Simulation summary

Within PBE+D3(BJ), rhombohedral GaAlO<sub>3</sub> [R3c] is found to have a calculated E<sub>g</sub>^dir of 4.071 eV. In the lab, GaAlO3 (alloy, R-3c) shows a band gap of 6.45 eV (film, XPS energy-loss onset).

Within HSE06@PBE, CdSnO3 [R32] is found to have a calculated E<sub>g</sub>^dir of 2.136 eV. In the lab, CdSnO3 (Pnma) shows a band gap of 3.0 eV (powder).

cubic CdZn<sub>3</sub>O<sub>4</sub> [P-43m] was studied in HSE06@PBE, where its calculated E<sub>g</sub>^dir equals 1.952 eV. Experimentally, CdZn3O4 (alloy, P63mc) has a band gap of 2.46 eV (film, near-band-edge luminescence).

PbSnI4 [R-3m] (+0.5% biaxial strain in the (0001) plane) was studied in HSE, where its calculated E<sub>g</sub>^dir equals 2.528 eV.

MgO [Fm-3m] was studied in RPBE, where its calculated E<sub>g</sub>^dir equals 4.121 eV. Experiment gives it a band gap of 7.7 eV (direct, optical).

tetragonal Zn<sub>2</sub>SSe [P-4m2] (ε<sub>biax</sub> = +1.5% in the (001) plane) was studied in HSE06@PBE, where its calculated E<sub>g</sub>^dir equals 2.448 eV.

KCaF3 [Pm-3m] was studied in PBE0@PBE, where its calculated E<sub>g</sub>^dir equals 9.345 eV. When KCaF3 (Pnma) is measured, the band gap is 10.86 eV.

rhombohedral ScInN<sub>2</sub> [R-3m] (+2% (0001) biaxial strain, out-of-plane dimension fixed) was studied in LAK, where its calculated E<sub>g</sub>^dir equals 2.724 eV.

Within GGA-PBE, rhombohedral BeZn<sub>3</sub>Hg<sub>3</sub>S<sub>7</sub> [R3m] is found to have a calculated E<sub>g</sub>^dir of 0.443 eV.

vacancy-ordered double perovskite Cs<sub>2</sub>SnCl<sub>6</sub> (ε<sub>biax</sub> = +2% in the (001) plane) was studied in GGA-PBEsol, where its calculated E<sub>g</sub>^dir equals 2.264 eV. Experimentally, unstrained Cs2SnCl6 (vacancy-ordered double perovskite, Fm-3m) has a band gap of 3.9 eV.

h-ScN was studied in WC, where its calculated E<sub>g</sub>^dir equals 1.077 eV. Experiment gives ScN (rock-salt, Fm-3m) a smallest direct gap of 2.1 eV.

cubic KPbCl<sub>3</sub> [Pm-3m] was studied in HSE06@PBE, where its calculated E<sub>g</sub>^dir equals 2.524 eV.

orthorhombic GaTaO<sub>4</sub> [Cmc2<sub>1</sub>] (ε<sub>biax</sub> = -1% in the (010) plane) was studied in GLLB-SC, where its calculated E<sub>g</sub>^dir equals 4.381 eV.

trigonal In<sub>2</sub>AlN<sub>3</sub> [P3m1] was studied in GW (G0W0@LDA), where its calculated E<sub>g</sub>^dir equals 0.938 eV.

tetragonal Ba<sub>2</sub>SrTi<sub>3</sub>O<sub>9</sub> [P4/mmm] was studied in PBE0, where its calculated E<sub>g</sub>^dir equals 4.042 eV.

Within LDA, HfO2 [P-3m1] is found to have a calculated E<sub>g</sub>^dir of 4.889 eV. Measurements on HfO2 (monoclinic, P21/c) find a smallest direct gap of 5.61 eV (powder, 300 K, diffuse reflectance).

MgZnZr4O10 [Amm2] was studied in HSE03, where its calculated E<sub>g</sub>^dir equals 5.849 eV.

bayerite H<sub>3</sub>AlO<sub>3</sub> (-3% (100) biaxial strain, out-of-plane dimension fixed) was studied in PBE0@PBE, where its calculated E<sub>g</sub>^dir equals 8.539 eV.

Within WC, WN2 [Fd-3m] (+4.5% uniaxial strain along [001]) is found to have a calculated E<sub>g</sub>^dir of 0.585 eV.

Within HSE, trigonal HfSnSe<sub>4</sub> [P-3m1] (at p = 6 GPa) is found to have a calculated E<sub>g</sub>^dir of 1.480 eV.

monoclinic NbS<sub>2</sub>Cl<sub>2</sub> [C2/m] (uniaxial strain ε = -2.4% along [001]) was studied in HSE06@PBE, where its calculated E<sub>g</sub>^dir equals 2.250 eV.

Mg3SSeTe [P3m1] was studied in GW (G0W0@PBE), where its calculated E<sub>g</sub>^dir equals 2.659 eV.

columbite-type SnO<sub>2</sub> (at p = 6 GPa) was studied in B3LYP, where its calculated E<sub>g</sub>^dir equals 3.707 eV. As measured, SnO2 (Pbcn) has a band gap of 3.74 eV (film, optical transmission).

Within HSE06@PBE, GeSi2N4 [Cc] (-3% biaxial strain in the (001) plane) is found to have a calculated E<sub>g</sub>^dir of 5.043 eV.